First-principles data

1. austenitic GaMnNi$_{2}$: LDA lattice constant a 5.639 Å; vs experimental value: a = 5.832 Å (L2_1, 298 K, X-ray diffraction)
2. potassium ferrite (Pbca, orthorhombic): PBE+U lattice constant a 5.713 Å, lattice constant b 11.415 Å, lattice constant c 16.070 Å; vs experimental value: a = 5.6, b = 11.26, c = 15.941 Å (320 K, neutron powder diffraction, on the paper's own axes)
3. CaGeO3 perovskite (Pnma): LDA lattice constant a 5.249 Å, lattice constant b 7.373 Å, lattice constant c 5.200 Å; vs experimental value: a = 5.27, b = 7.447, c = 5.261 Å (single crystal, 295 K, single-crystal X-ray diffraction, on the paper's own axes)
4. α-AuTi: BLYP lattice constant a 3.407 Å, lattice constant c 6.230 Å; vs experimental value: a = 3.33 Å (TiCu type (B11), room-temperature phase)